When ordered GaTe0.6S0.4 (I4/mmm) is calculated with PBE+D3(BJ), the volume is 22.3 Å³ per atom.
In the lab, CuSe (P63/mmc) shows a volume of 19.31 Å³/atom (diffraction). When klockmannite CuSe (P63/mmc) is calculated with PBE, the volume is 20.6 Å³ per atom.
We ran PBEsol on Ru2CoNiSi8 (Cm) (-1% uniaxial strain along [001]) and found that its volume is 13.5 Å³ per atom.
We ran PBEsol on CuAu-I Al0.5In0.5As (biaxially strained by +1.2% in the (001) plane) and found that its volume is 25.7 Å³ per atom.
We ran PBE on HfNb5N6 (C2/m) (-0.75% uniaxial strain along [100]) and found that its volume is 11.0 Å³ per atom.
Measurements on ZrO2 (P21/c) find a volume of 11.73 Å³/atom (298 K, diffraction). We ran PBE on anatase-type zirconium dioxide and found that its volume is 14.7 Å³ per atom.
We ran PET-OMat-S (machine-learned potential) on Mo2WN3 (P-6m2) and found that its volume is 10.2 Å³ per atom.
When unstrained Te2P2O9 (Cc) is measured, the volume is 13.21 Å³/atom (298 K, diffraction). When Te2P2O9 (Cc) (+1.5% [100] uniaxial strain) is calculated with PBEsol, the volume is 13.3 Å³ per atom.